Calculated properties

Calculations on MgMn3Rh3P4 in P-6m2 with r²SCAN yield an average Bader charge of Mg of 1.68 e, an average Bader charge of Mn of 0.85 e, an average Bader charge of Rh of -0.41 e and an average Bader charge of P of -0.75 e. Calculations on BiSb2Te3 in P-3m1 with r²SCAN+rVV10 yield an occupation n_6s per Bi atom of 2.0, a Bi 6s-band center vs. EF (occupied states) of -11.55 eV, an occupation n_6p per Bi atom of 2.7, an occupation n_5s per Sb atom of 1.9, a Sb 5s-band center vs. EF (occupied states) of -9.39 eV and an occupation n_5p per Sb atom of 2.9. Calculations on AlGeNi₆ in P4/mmm with r²SCAN yield a Ni 3d PDOS at EF (states/eV/Ni atom) of 0.81, an Al 3p PDOS at EF (states/eV/Al atom) of 0.068, a Ge 4s PDOS at EF (states/eV/Ge atom) of 0.014 and a Ge 4p PDOS at EF (states/eV/Ge atom) of 0.11. With r²SCAN+U+rVV10, we obtain for BaCl₅KMn in C2/c a hole effective density of states (Nv) at 300 K of 1.5e+20 cm⁻³, a valence-band separation Ev1 − Ev2 within the VBM spin channel of 0.00 eV and an energy distance to the opposite-spin VBM of 0.47 eV. With r²SCAN, we obtain for Cu₂Mg₂Y in I4/mmm a nearest-neighbour spacing d(Cu–Cu) of 2.36 Å, a closest Mg–Cu contact distance of 2.70 Å and a closest Y–Cu contact distance of 3.10 Å. Calculations on EuYb2SbI3 in P4/mmm with r²SCAN+rVV10 yield a net magnetic moment μ of 1.00 μB per atom. Calculations on GaGe₂La in P3̄m1 with r²SCAN yield a nearest-neighbour spacing d(Ge–Ge) of 2.55 Å, a closest Ga–Ge contact distance of 2.56 Å and a closest La–Ge contact distance of 3.18 Å. With r²SCAN, we obtain for ordered Hf₀.₅Ti₀.₅Pd₃ in P4/mmm a density of electronic states at εF of 0.19 per eV per atom. Calculations on In₄Mg₂SrZn in R3̄m with r²SCAN yield an occupation n_3d per Zn atom of 10, a Zn 3d-band center vs. EF (occupied states) of -7.58 eV, an occupation n_5s per In atom of 1.5, an In 5s-band center vs. EF (occupied states) of -5.17 eV, an occupation n_5p per In atom of 2.7 and an In 5p-band center vs. EF (occupied states) of -2.58 eV. Calculations on Br₁₀K₃ORe₂ in I422 with r²SCAN+rVV10 yield an atomic volume of 29.3 Å³ per atom. With HSE, we obtain for Mg2NiAuN in P4/mmm a maximum magnitude of the atomic-sphere moment μ(Ni) of 0.35 μ_B. With r²SCAN+rVV10, we obtain for K₃Te₆UY₂ in C2/m a hole effective mass along [100] of 6.5 mₑ and an effective hole mass parallel to b of 6.5 mₑ. Calculations on Cl₂Cu₃O₄Sr₂ in I4/mmm with r²SCAN+U yield an occupation n_3d per Cu atom of 9.2, a Cu 3d-band center vs. VBM (occupied states) of -4.14 eV, an occupation n_2p per O atom of 5.3, an O 2p-band center vs. VBM (occupied states) of -3.32 eV, an occupation n_3p per Cl atom of 5.8 and a Cl 3p-band center vs. VBM (occupied states) of -3.60 eV. Calculations on SrZrO3 in Imma with r²SCAN yield a B/G ratio of 1.91, a longitudinal wave velocity of 7.10 km s⁻¹, a sound velocity vT (shear mode) of 3.94 km s⁻¹, a vm of 4.39 km s⁻¹, a TD of 543 K and a minimum lattice thermal conductivity of 1.4 W/(m K). Calculations on Ga₂S₃ in Imm2 with r²SCAN yield a compression modulus of 37 GPa. Experiment gives Ga2S3 (Cc) a bulk modulus of 47 GPa (powder, high-pressure X-ray diffraction). With r²SCAN, we obtain for BaLa₃ in P4/mmm an enthalpy of formation of 0.06 eV/atom.